Calculated properties

compound & space group & case & functional & remark & result & observed \\
\hline
Fe3Al (triiron aluminide) & #225 & - & TM & - & formation enthalpy -0.17 eV/atom & formation enthalpy = -78 kJ/mol (assessed experimental data) \\
PtCu3 & Pm-3m & +3% uniaxial strain along [110] & MACE-MPA-0 (machine-learned potential) & - & cell volume per atom 13.1 A^3/atom & - \\
Sb6MoO12 & R-3 & - & PET-OMAD-S (machine-learned potential) & - & cell volume per atom 15.3 A^3/atom & - \\
scheelite-type strontium molybdate(VI) & #88 & at 8 GPa & DFT (LDA) & - & theoretical minimum direct band gap 3.812 eV & - \\
NiPd7B4 & Cm & -2.4% uniaxial strain along [001] & DFT (r2SCAN) & - & first-shell Ni bond distance (max.) 1.982 Å; avg. transverse strain εT 0.856 % & - \\
MnCo4Al5 & P4/mmm & - & DFT (r2SCAN) & doubtful: it includes the strain energy of another functional's geometry & formation enthalpy -0.49 eV/atom & - \\
C4H10Cl2N6O4Zn & #14 & - & MACE-MPA-0 (machine-learned potential) & - & cell volume per atom 11.8 A^3/atom & volume = 10.23 Å³/atom (diffraction) \\
Mg4SnSiO8 & #156 & +2% uniaxial strain along [1-100], other dimensions held & DFT (LDA) & - & electron band mass 0.41 mₑ & - \\
PbSnZnS3 & #107 & - & DFT-PBEsol & - & formation enthalpy -0.48 eV/atom & - \\
SrVS3 & Pm-3m & on the lattice of SrSiS3 & TM & - & magnetization M 0.18 μ_B/atom & - \\
MgAgGaSe3 & #8 & - & DFT-PBEsol & - & formation enthalpy -0.65 eV/atom & - \\
M'-type yttrium orthotantalate & - & +1.2% shear strain between [010] and [001] & optB88-vdW & - & theoretical minimum direct band gap 4.536 eV & unstrained YTaO4 (C2/c): optical gap = 5.0 eV (single crystal, absorption edge from Tauc plots of polarized transmittance) \\
C5H11NO5 & #9 & at 4 GPa & HSE06+D3 & - & theoretical minimum direct band gap 6.782 eV & - \\
OsHBr2Cl4 & C2/m & -3% biaxial strain in the (100) plane & rev-vdW-DF2 & - & cell volume per atom 23.1 A^3/atom & - \\
UPd2Pb2 & I4/mmm & - & DFT (LDA) & - & magnetization M 0.00 μ_B/atom & - \\
L10 AuCu & #123 & -3% biaxial strain in the (100) plane & hybrid DFT (HSE06) & - & density of states N(E) averaged over approximately EF ± 0.2 eV 0.209 states/eV per atom; mean magnitude of the group velocity on the Fermi surface 13.18 10⁵ m/s; avg. in-plane stress (+ = tension) -4.516 GPa & - \\
Cd2ZnS2Se & P3m1 & - & PET-MAD-S 1.6 (machine-learned potential) & - & lowest optical phonon frequency at Γ (imaginary shown as negative) 34.43 cm-1 & - \\
Cd6S5Te & #146 & +1% uniaxial strain along [1-100] & hybrid DFT (HSE06) & - & theoretical E_gap 1.87 eV & - \\
SrMnP & P4/nmm & at 1.5 GPa & DFT-PBEsol & - & magnetization M 0.51 μ_B/atom & - \\
Cd4Se3Te & #8 & +1.2% biaxial strain in the (100) plane & mBJ & - & orientationally averaged effective hole mass (harmonic average) 0.446 mₑ & - \\
UCoGa5 & P4/mmm & +3% uniaxial strain along [001] & PET-OMat-S (machine-learned potential) & - & cell volume per atom 17.6 A^3/atom & unstrained UCoGa5 (P4/mmm): volume = 17.21 Å³/atom (diffraction) \\
Y4CoCuS2 & #38 & +3% biaxial strain in the (001) plane, other dimensions held & WC & - & density of states N(E) averaged over approximately EF ± 0.2 eV 0.631 states/eV per atom; energy relative to the unstrained structure 24.31 meV per atom; avg. in-plane stress (+ = tension) 5.808 GPa & - \\
Co2NiPd & P4/nmm & - & DFT (LDA) & - & formation enthalpy 0.06 eV/atom & - \\
rammelsbergite (NiAs2) & Pnnm & - & PET-OMat-S (machine-learned potential) & - & cell volume per atom 16.6 A^3/atom & volume = 16.29 Å³/atom (diffraction) \\
In3Ga3NP4As & #1 & - & r2SCAN0 & - & theoretical E_gap 1.90 eV & - \\
TaNbAl6 & #38 & - & hybrid DFT (HSE06) & doubtful: it includes the strain energy of another functional's geometry & energy per atom referenced to the P4/mmm atomic arrangement -0.250 meV per atom & - \\
Ga3Al5PAs7 & #6 & - & DFT (LDA) & doubtful: it includes the strain energy of another functional's geometry & formation enthalpy -0.42 eV/atom & - \\
Fe6CoRh & P-4m2 & - & DFT-PBEsol & - & ρ_calc 8.753 g/cm³; mean NN distance 2.329 Å; lattice parameter a 4.549 Å; unit-cell parameter c 9.110 Å; average first-shell bond length around the Fe site 2.596 Å & - \\
La2PdZnP2O2 & #115 & - & LAK & - & density of states N(E) averaged over approximately EF ± 0.2 eV 0.436 states/eV per atom & - \\
Li2USe3 & #12 & - & SevenNet-0 (machine-learned potential) & - & lowest optical phonon frequency at Γ (imaginary shown as negative) 56.64 cm-1 & - \\
GeS2 (germanium disulphide) & #137 & at 3 GPa & r2SCAN50 & - & theoretical E_gap 5.16 eV & GeS2 (phase not stated) at ambient pressure: band gap = 3.4 eV \\
S (elemental sulfur) & #152 & - & PET-MAD-S 1.6 (machine-learned potential) & without LO-TO splitting & highest optical phonon frequency at Γ 466 cm-1 & S (orthorhombic (rhombic), Fddd): highest zone-centre phonon = 473 cm⁻¹ (polycrystal, 300 K, Raman-active Ag internal mode, Raman scattering) \\